DFT results

According to PBE+D3(BJ), ordered GaTe<sub>0.5</sub>Se<sub>0.5</sub> in No. 160 has a calculated smallest direct gap of 0.358 eV. Experiment gives GaTe0.5Se0.5 (alloy, monoclinic, C2/m) a band gap of 1.8 eV (nanostructure, photoluminescence).

At the HSE06 level, AlB<sub>3</sub>N<sub>4</sub> in No. 187 shows a calculated smallest direct gap of 3.777 eV.

According to LDA, ordered Hg<sub>0.5</sub>Mg<sub>0.5</sub>S in No. 186 has a calculated smallest direct gap of 0.860 eV.

According to r2SCAN, rock-salt strontium sulfide has a calculated smallest direct gap of 3.385 eV. As measured, SrS (Fm-3m) has a smallest direct gap of 4.83 eV (NaCl structure, 2 K, at X).

At the HSE06@PBE level, 2H-silicon carbide in No. 186 (+0.5% uniaxial strain along [0001]) shows a calculated smallest direct gap of 5.076 eV. As measured, unstrained SiC (cubic, F-43m) has a smallest direct gap of 6.0 eV (300 K).

At the vdW-DF-cx level, magnesium bromide (MgBr<sub>2</sub>) in No. 63 (on the lattice of MgCl2) shows a calculated smallest direct gap of 3.369 eV. Experiment gives unstrained MgBr2 (P-3m1) a band gap of 8.2 eV.

According to HSEsol, monoclinic HfO2 in P21/c has a calculated smallest direct gap of 5.629 eV. As measured, it has a smallest direct gap of 5.61 eV (monoclinic, powder, 300 K, diffuse reflectance).

At the rev-vdW-DF2 level, ordered Sn<sub>0.25</sub>Ge<sub>0.75</sub>Se in No. 6 (+1.5% biaxial strain in the (001) plane) shows a calculated smallest direct gap of 0.805 eV.